According to PET-MAD-S 1.6 (machine-learned potential), CdZnSn [P63mc] has an elastic tensor component C44 of 12.19 GPa, a Poisson's ratio (Voigt–Reuss–Hill average) of 0.389, a vL (polycrystal) of 3.109 km/s, a transverse sound velocity vt of the polycrystalline aggregate of 1.327 km/s and a Debye temperature from elastic constants of 158.6 K.
At the HSE06 level, tetragonal BeLi2Cl4 [I-42m, no. 121] (remark: doubtful) shows a hole effective mass (harmonic mean over directions) of 3.060 m₀.
At the HSE06 level, orthorhombic YLaSi2 [Amm2, no. 38] shows a transverse sound velocity vt of the polycrystalline aggregate of 3.370 km/s and a Debye temperature from elastic constants of 386.4 K.
At the PBEsol level, triclinic ordered HgAs1.25P0.75 [P1, no. 1] shows a heat of formation of 0.1 eV/atom.
According to PBEsol, tetragonal Mn2AuGe [P4/mmm, no. 123] has a vL (polycrystal) of 4.582 km/s, a transverse sound velocity vt of the polycrystalline aggregate of 2.365 km/s and a Debye temperature from elastic constants of 328.2 K.
According to PBEsol, orthorhombic Sn3PbS3Se [Pmmm, no. 47] has a heat of formation of -0.5 eV/atom.
At the rVV10 level, beta-GaSe ((10-10) biaxial strain, ε = +2%) shows a lowest optical phonon frequency at Γ (imaginary shown as negative) of 12.88 cm-1.
At the HSE06+D3(BJ) level, tetragonal TeO2 [P4_2/mbc, no. 135] shows a highest Gamma-point phonon wavenumber of the calculated cell of 834.7 cm-1.
According to BEEF-vdW, TiHf2S2Se4 [C2] has a hole effective mass (harmonic mean over directions) of 0.277 m₀.
According to r2SCAN, tetragonal WRuAl2 [I4/mmm, no. 139] (same cell size and shape as WRuNi2) has an intrinsic resistivity at 300 K of 12 μΩ-cm.
According to r2SCAN, orthorhombic BaCaMgTe3 [Cmcm, no. 63] ((100) biaxial strain, ε = -1.5%) has a strain energy of 2.309 meV atom⁻¹ and a mean in-plane normal stress in the tension-positive convention of -0.723 GPa.
According to LDA, monoclinic ordered Cd0.75Zn0.25Te [Cm, no. 8] has a heat of formation of -0.2 eV/atom.
At the r2SCAN+D3(BJ) level, Rb2Au2SeS [Amm2] shows a static dielectric constant of 8.
At the LDA level, MgCdSeS [Cc] shows a hole effective mass (harmonic mean over directions) of 0.393 m₀.
At the optB88-vdW level, rock-salt ScSe [Fm-3m, no. 225] ((110) biaxial strain, ε = +1.5%) shows an atomic volume of 21 Å3/atom. Experiment gives unstrained ScSe (Fm-3m) a volume of 20.09 Å³/atom (diffraction).
According to PBEsol+SOC, tetragonal Ru2CoPtNi2Al6 [I4mm, no. 107] has a mean density of states in a window of roughly ±0.4 eV centred on EF of 0.394 states/eV per atom, a max. atomic spin moment ms of 0.452 Bohr magnetons and a magnitude of the largest atomic orbital magnetic moment of 0.023 Bohr magnetons.
At the rMS-RPBEl level, L12 Pt3Sn [Pm-3m] (+1% biaxial strain in the (111) plane) shows a mean density of states in a window of roughly ±0.2 eV centred on EF of 0.315 states/eV per atom, a mean carrier speed at the Fermi energy of 3.159 10⁵ m/s, a strain energy of 3.160 meV atom⁻¹ and a mean in-plane normal stress in the tension-positive convention of 3.116 GPa.
According to PET-MAD-S 1.6 (machine-learned potential), orthorhombic ZrMoN2 [Pmmn, no. 59] has a heat of formation of -1.1 eV/atom.
At the PBEsol level, orthorhombic K5H4I [Immm, no. 71] shows a heat of formation of -0.4 eV/atom.
According to PET-OMAD-S (machine-learned potential), tetragonal WTiSi2 [P4mm, no. 99] has a lowest optical phonon frequency at Γ (imaginary shown as negative) of 177.4 cm-1.
According to Stillinger-Weber (force field), ZnHg4S2Te3 [R3m] has a lowest optical phonon frequency at Γ (imaginary shown as negative) of 25.42 cm-1.
At the HSE06 level, BaAsSi [P-6m2] (remark: doubtful: it includes the strain energy of another functional's geometry) shows a heat of formation of -0.5 eV/atom.
According to BLYP, orthorhombic Pb2SnS3 [Immm, no. 71] ((010) biaxial strain, ε = +1.5%) has a calculated Eg of 0.5 eV.
At the PBEsol level, cubic BaOsO3 (under 16 GPa pressure) (remark: without LO-TO splitting) shows a highest optical phonon frequency at Γ of 720 cm-1.